Compound  Symmetry  System  Theory  Remark  Result  experiment
monoclinic ZrHfSe4  No. 10  -  rVV10  -  volume per atom 25.9 Å³ per atom  -
tetragonal RuRh  No. 123  -  GGA-PBEsol  -  volume per atom 13.4 Å³ per atom  -
rhombohedral HgZn3S3Te  No. 160  +1.6% strain applied along the [1-100] axis  r²SCAN  without LO-TO splitting  highest optical phonon frequency at Γ 326 cm^-1  -
trigonal NaGeO6I  No. 149  -3% equibiaxial strain in (0001)  HSE06  without LO-TO splitting  highest optical phonon frequency at Γ 766 cm^-1  -
monoclinic Sc2GaCu3O6  No. 12  -  vdW-DF-C09  -  ScCuO2–GaCuO2 mixing energy (R-3m endmembers as reference) 29.87 meV atom⁻¹  -
Hf2Ni  I4/mcm  -  SCAN+rVV10  -  volume per atom 17.0 Å³ per atom  volume 17.95 Å³/atom (diffraction)
triclinic AsPO2F6  No. 2  at 8 GPa  PET-OMAD-S+D3(BJ) (machine-learned potential)  without LO-TO splitting  highest optical phonon frequency at Γ 1180 cm^-1  -
tetragonal RbMgAgTe2  No. 119  -1% strain applied along the [001] axis  GGA-PBEsol  -  strain-induced change in total energy 0.300 meV atom⁻¹; applied uniaxial stress (σ > 0 for tension) -0.315 GPa  -